Calculated properties

PBE+D3(BJ) run on Mo2WSe3Te3 in Cm finished: atomic volume = 21.8 Å3/atom
PBE run on Al3PAs2 in No. 8 finished: atomic volume = 22.6 Å3/atom
r²SCAN run on Ag8OF3 in No. 164 finished: atomic volume = 14.7 Å3/atom
MACE-MPA-0 (machine-learned potential) run on Sr2TiSnO6 in No. 87 finished: atomic volume = 12.9 Å3/atom
PBEsol run on zinc-blende AlP in F-43m finished: atomic volume = 20.5 Å3/atom
PBEsol run on Mn3Ir in P63/mmc finished: atomic volume = 11.3 Å3/atom
LDA run on SnGeSTe in No. 160 finished: atomic volume = 24.7 Å3/atom
non-SCC DFTB (tight binding) run on α-cristobalite SiO2 finished: atomic volume = 13.5 Å3/atom [observed: volume = 14.27 Å³/atom (diffraction)]
PET-MAD-S 1.6+D3(BJ) (machine-learned potential) run on anti-CdCl2-type Cs2O in No. 166 (remark: doubtful: it relaxed to a cell whose proportions differ from the given one's by over 8%) finished: atomic volume = 31.9 Å3/atom [observed: volume = 33.10 Å³/atom (diffraction)]
r²SCAN run on Cu2Ag4GaSn in Amm2 finished: atomic volume = 16.4 Å3/atom
PBEsol run on Nb3MoCN2 in No. 107 finished: atomic volume = 11.6 Å3/atom
rev-vdW-DF2 run on CdI2-type GeI2 in No. 164 finished: atomic volume = 35.6 Å3/atom [observed: GeI2 (P-6m2): volume = 32.94 Å³/atom (diffraction)]
PBEsol run on YAl3N4 in No. 8 finished: atomic volume = 12.2 Å3/atom
SevenNet-0 (machine-learned potential) run on Mg4ZnO5 in No. 71 finished: atomic volume = 9.7 Å3/atom
SevenNet-0 (machine-learned potential) run on GaAlAsSb in No. 156 finished: atomic volume = 27.0 Å3/atom
MACE-MPA-0 (machine-learned potential) run on Al4PAsSb2 in No. 160 finished: atomic volume = 25.5 Å3/atom